Crystal, Symmetry, Case, Method, Remark, Result, measured
Al4GaInSe6, Cm, -, HSE06+D3, -, calculated lowest direct bandgap 2.515 eV, -
Tl3RbI4, Cmmm, -, DSH, -, calculated lowest direct bandgap 3.746 eV, -
ordered Sn0.2Ge0.2Si0.6, Imm2, -, HSE06, -, calculated lowest direct bandgap 1.196 eV, -
LiAs3O8, C2/m, +3% biaxial strain in the (001) plane, DD-r²SCANH, -, calculated lowest direct bandgap 3.859 eV, -
GaAl6P4As3, R3m, "+1.6% biaxial strain parallel to (0001), zero out-of-plane strain", HSE06, -, calculated lowest direct bandgap 2.452 eV; E(ε) − E(0) 6.807 meV atom⁻¹; mean in-plane stress σ∥ (positive = tensile) 3.157 GPa, -
cadmium(II) oxide, P63mc, -, r2SCAN, doubtful: the gap is so narrow that the bands may be crossed or inverted, calculated lowest direct bandgap 0.087 eV, "CdO (Fm-3m): smallest direct gap 2.28 eV (100 K, thermoreflectance)"
TlSbTe2, R-3m, at 1.5 GPa, r2SCAN, -, calculated lowest direct bandgap 0.182 eV, -
C10H6Cl2N2S2, P-1, P = 3 GPa, DD-r²SCANH, -, calculated lowest direct bandgap 3.999 eV, -
keatite (silicon dioxide), -, uniaxial strain ∥ [001]: +1.5%, HSE06, -, calculated lowest direct bandgap 7.486 eV, "unstrained SiO2 (P42/mnm): optical gap 8.75 eV (single crystal, 290 K, optical absorption threshold)"
Ga2HgS2Se2, P1, -, LDA, -, calculated lowest direct bandgap 1.111 eV, -
C2H6Zn, P21/c, -, rVV10, -, calculated lowest direct bandgap 4.293 eV, -
NS2, Im-3, -, rev-vdW-DF2, -, calculated lowest direct bandgap 0.348 eV, -